Simulation summary

Mg₄TaNbN₆ (#8), at 5 GPa by GGA-PBEsol -> cell volume per atom 11.8 A^3/atom
Ru3Zn2Si (Cmmm) by SevenNet-l3i5 (machine-learned potential) -> cell volume per atom 13.7 A^3/atom
LiCuHgPbTe4 (I-4) by r2SCAN+SOC -> cell volume per atom 32.4 A^3/atom
Cd4ZnS3Se2 (Imm2) by GGA-PBEsol -> cell volume per atom 24.7 A^3/atom
CaAg₂Ga (#166) by DFT-LDA -> cell volume per atom 19.9 A^3/atom
NbInO₂ (#166) by HSE -> cell volume per atom 14.3 A^3/atom
Mo₃Ir (#223), +1% uniaxial strain along [111] by mBEEF -> cell volume per atom 15.0 A^3/atom
2H-tungsten(IV) selenide (#194) by r2SCAN+rVV10 -> cell volume per atom 20.7 A^3/atom; vs expt.: volume = 20.15 Å³/atom (diffraction)
Al₅P₂As₂Sb (#160) by PBE0 -> cell volume per atom 23.1 A^3/atom
K2CoF2Br2 (C2/m) by r²SCAN -> cell volume per atom 22.6 A^3/atom
half-Heusler HfIrAs by MS0 -> cell volume per atom 18.5 A^3/atom
MgCu₂SiS₂TeSe (#1) by GGA-PBEsol -> cell volume per atom 21.0 A^3/atom
wolframite-type NiMoO4 (P2/c), -2% biaxial strain in the (010) plane by MACE-MPA-0 (machine-learned potential) (remark: not the ground state) -> cell volume per atom 10.9 A^3/atom
Ba₂Cu₃O₅ (#65) by MACE-MPA-0 (machine-learned potential) -> cell volume per atom 15.5 A^3/atom
IrPt₃Rh₄ (#166), at 3 GPa by r²SCAN -> cell volume per atom 14.2 A^3/atom
V2Ru3In (P4/mmm) by rev-vdW-DF2 -> cell volume per atom 14.6 A^3/atom